C4H6N6O3 (C2/c): calculated and measured properties

Volume: calculated: r²SCAN+D3(BJ) 9.381 Å³/atom; rVV10 9.477 Å³/atom; r²SCAN+D3(BJ)-ATM 9.472 Å³/atom; HSE06+D3 9.663 Å³/atom; r²SCAN+rVV10 9.198 Å³/atom | lab: 9.76 Å³/atom (100 K, diffraction)